First-principles data

[HSE12] ordered In0.875Al0.125As in Amm2, #38: theoretical lowest direct band-gap energy E_dir = 0.926 eV
[PBEsol] MnGe in P6/mmm, #191: bulk modulus = 140 GPa [measured: MnGe (cubic B20, P213): bulk modulus = 106 GPa (powder, neutron diffraction under pressure)]
[PBEsol] Fe5Ir4 in I4/mmm, #139 (remark: not the ground state; doubtful): magnetization M = 0.85 μB per atom
[PET-OMat-S (machine-learned potential)] AlCoAg14 in Cmmm, #65: softest optical mode frequency at q = 0 (negative if unstable) = 52.06 1/cm
[PET-OMat-S (machine-learned potential)] HfZr6N7 in R-3m, #166, pressurized to 12 GPa: average volume per atom = 11.5 Å³ per atom
[PBEsol] SrFeSb2O6 in R3, #146: softest optical mode frequency at q = 0 (negative if unstable) = 100.8 1/cm
[r2SCAN] In7P6Sb in R3m, #160: E_f = -0.32 eV atom⁻¹
[rVV10] TaPt3Se8 in C2/m, #12, -1.6% strain applied along the [001] axis: average volume per atom = 22.8 Å³ per atom